Computed values

formula  space group  system  method  remark  net spin moment [μ_B/atom]  experimental value
VSe2  -  sheet  LDA  doubtful  0.1  -
TaVSn2S6TeSe  P3m1  -  rVV10  -  0.1  -
Y6CoBr10  P-1, triclinic  uniaxial strain ε = -3% along [100]  GGA-PBEsol  doubtful: the cells may differ in a second way, such as a distortion that only some of them made, so their differences needn't come from the stated change  0.1  -
Co3NiCu3Zn  P-6m2, hexagonal  at a pressure of 4 GPa  GGA-PBEsol  -  0.6  -
PdNi2  Immm, orthorhombic  (010) in-plane biaxial strain of -2%  GGA-PBEsol  -  0.5  -
Nb2FeCo3  P6_3/mmc, hexagonal  -  SCAN  -  1.1  -
TaMnPb2Si2  C2/m  -  GGA-PBEsol  -  0.5  -
HfZr2VN4  P4mm, tetragonal  -  GGA-PBE  -  0.2  -
BiPFe2O6  R3m, rhombohedral  AFM, alternating (10-11) planes  GGA-PBEsol  -  0.0  -
LaCo2As2  I4/mmm, tetragonal  -  GGA-PBEsol  -  0.3  saturation moment per atom = 0.2 μB (single crystal, 2 K, magnetization against field)
Na2CuF4  P21/c  +2% uniaxial strain along [010]  PBE+D4  -  0.1  -
Mn2AlTaO6  Fm-3m, cubic  in the unit cell of Mg2AlTaO6  GGA-PBEsol  -  1.0  -
CoFe  Imma, orthorhombic  starting from the Imma phase  GGA-PBE  -  2.2  CoFe (CuZn type, Pm-3m): saturation moment per atom = 2.35 μB (0 K, ordered state)
rutile-type nickel fluoride  -  (001) in-plane biaxial strain of -2.4%  PBE+U  -  0.0  -
SrV2Si2O8  P-3  -  PBE+U  -  0.3  -
CoCl2 (cobalt chloride)  -  nanosheet, uniaxially strained in-plane by +1%, normal to a shortest lattice vector  r²SCAN  -  1.0  -